According to SevenNet-0 (machine-learned potential), Ta6CN2 (P312) has a VRH shear modulus G of 79.45 GPa, a Young's modulus E in the Hill approximation of 217.8 GPa, a C11 of 383.0 GPa, a C12 of 221.6 GPa, a C13 of 232.4 GPa and a C33 of 388.5 GPa.

As measured, TiCu (P4/mmm) has a volume of 14.08 Å³/atom (diffraction). At the DFT (r2SCAN) level, TiCu (R-3m) shows a mean atomic volume of 14.2 Å^3/atom.

According to DFT (PBEsol), ThGa (Pm-3m, #221) has a ρ of 10.30 g cm⁻³, an average nearest-neighbor distance of 3.161 Å, a cell parameter a of 3.650 Å and a d_min(Ga–any atom) of 3.161 Å.

According to DFT (PBEsol), SnHfSiO6 (P2, #3) (ε_[010] = -1%, uniaxial) has a first-shell Si bond distance (max.) of 1.625 Å and a mean transverse strain ε_trans of 0.455 %.